First-principles data

With GGA-PBEsol, we obtain for orthorhombic Cd4SSe2Te (space group Pmm2, #25) (uniaxial strain ∥ [010]: -1%) an a-axis lattice constant of 4.342 Å, a b-axis lattice constant of 4.300 Å, a c of 12.27 Å, a ρ_calc of 5.560 g/cm3, an average nearest-neighbor distance of 2.625 Å and a smallest first-neighbour distance of selenium of 2.635 Å.
Calculations on rhombohedral Zn12Co3Ho2Si2 (space group R-3m, #166) with GGA-PBE yield an a-axis lattice constant of 8.730 Å and a c of 12.84 Å.
Calculations on cubic TaK2Cl6 (space group Fm-3m, #225) with GGA-PBEsol yield an a-axis lattice constant of 9.765 Å, a ρ_calc of 3.365 g/cm3 and an average nearest-neighbor distance of 2.628 Å. As measured, it has a = 9.979 Å (cubic K2PtCl6-type, 300 K, powder XRD). As measured, TaK2Cl6 (phase not stated) has a density of 3.017 g/cm³.
With GGA-PBE, we obtain for Mg14AlBi (space group P-6m2) an a-axis lattice constant of 6.432 Å, a c of 10.22 Å, a ρ_calc of 2.612 g/cm3 and an average nearest-neighbor distance of 3.112 Å.
Calculations on hexagonal Ir3LaGe2 (space group P6/mmm, #191) with GGA-PBEsol yield an a-axis lattice constant of 5.632 Å, a c of 3.803 Å, a ρ_calc of 13.68 g/cm3, an average nearest-neighbor distance of 2.627 Å, a smallest first-neighbour distance of iridium of 2.502 Å and a longest Ir bond length in the first coordination shell of 2.816 Å.
With GGA-PBE, we obtain for hexagonal CsI (space group P63/mmc, #194) (under an applied pressure of 1 GPa) an a-axis lattice constant of 5.216 Å, a c of 9.351 Å, a ρ_calc of 3.916 g/cm3, an average nearest-neighbor distance of 3.812 Å and an average of the 6 shortest interatomic distances from the Cs site of 3.812 Å. Measurements on CsI (cubic, Pm-3m) at ambient pressure find a density of 4.51 g/cm³ (298 K).
With GGA-PBE, we obtain for tetragonal ordered Ga0.6Al0.4As (space group I-4m2, #119) an a-axis lattice constant of 4.066 Å, a c of 28.65 Å, a ρ_calc of 4.471 g/cm3 and an average nearest-neighbor distance of 2.485 Å.
Calculations on rhombohedral ordered CdS0.5Te0.5 (space group R3m, #160) (under an applied pressure of 0.5 GPa) with GGA-PBEsol yield an a-axis lattice constant of 4.342 Å, a c of 42.72 Å, a ρ_calc of 5.493 g/cm3, an average nearest-neighbor distance of 2.616 Å, a smallest first-neighbour distance of tellurium of 2.751 Å and a longest Te bond length in the first coordination shell of 2.807 Å.
Calculations on defect chalcopyrite Ga2CdSe4 (space group I-4, #82) ((001) in-plane biaxial strain of -3%) with r²SCAN yield an a-axis lattice constant of 5.638 Å, a c of 11.18 Å, a ρ_calc of 5.306 g/cm3, an average nearest-neighbor distance of 2.447 Å, a smallest first-neighbour distance of cadmium of 2.633 Å and a longest Cd bond length in the first coordination shell of 2.633 Å. When unstrained Ga2CdSe4 (defect chalcopyrite, I-4) is measured, a = 5.743, c = 10.73 Å (298 K) and the density is 5.32 g/cm³.
Calculations on monoclinic Ni3MnO4 (space group P2/m, #10) ((001) in-plane biaxial strain of -1%) with GGA-PBEsol yield an a-axis lattice constant of 2.944 Å, a b-axis lattice constant of 5.813 Å, a c of 4.203 Å, a ρ_calc of 6.810 g/cm3, an average nearest-neighbor distance of 2.062 Å and a smallest first-neighbour distance of oxygen of 2.055 Å.
With PBE+U, we obtain for triclinic Ni3K2Si5O14 (space group P-1, #2) an a-axis lattice constant of 5.864 Å, a b-axis lattice constant of 6.807 Å and a c of 7.533 Å.
Calculations on HfVO4 (space group P21/c) (-1.6% uniaxial strain along [010]) with GGA-PBEsol yield an a-axis lattice constant of 5.566 Å, a b-axis lattice constant of 4.617 Å, a c of 5.586 Å, a ρ_calc of 7.424 g/cm3, an average nearest-neighbor distance of 1.935 Å and a smallest first-neighbour distance of oxygen of 1.899 Å.
With GGA-PBE, we obtain for a 2D sheet of ordered W0.5Mo0.5Se2 an a-axis lattice constant of 3.319 Å, a b-axis lattice constant of 5.750 Å, an average nearest-neighbor distance of 2.543 Å and a height difference Δz between the highest and lowest atoms of 3.349 Å.
With GGA-PBE, we obtain for tetragonal AlLaO3 (space group I4/mcm, #140) (uniaxial strain ∥ [001]: -3%) an a-axis lattice constant of 5.436 Å, a c of 7.441 Å, a ρ_calc of 6.461 g/cm3, an average nearest-neighbor distance of 2.023 Å, a smallest first-neighbour distance of aluminum of 1.860 Å and a longest Al bond length in the first coordination shell of 1.934 Å. As measured, unstrained AlLaO3 (pseudocubic perovskite, R-3c) has a density of 6.51 g/cm³ (single crystal, 298 K).
Calculations on tetragonal HgNi2Si (space group P4/mmm, #123) (under an applied pressure of 12 GPa) with GGA-PBE yield an a-axis lattice constant of 2.798 Å, a c of 6.449 Å, a ρ_calc of 11.38 g/cm3, an average nearest-neighbor distance of 2.456 Å, a smallest first-neighbour distance of nickel of 2.345 Å and a longest Ni bond length in the first coordination shell of 2.798 Å.
With PBE+D3(BJ), we obtain for rock salt MgTe (uniaxial strain ∥ [111]: -2%) an a-axis lattice constant of 5.855 Å, a ρ_calc of 5.029 g/cm3, an average nearest-neighbor distance of 2.927 Å, a smallest first-neighbour distance of tellurium of 2.927 Å, a longest Te bond length in the first coordination shell of 2.927 Å and a mean transverse strain ε_trans of 0.516 %. In the lab, unstrained MgTe (wurtzite, P63mc) shows a density of 3.85 g/cm³.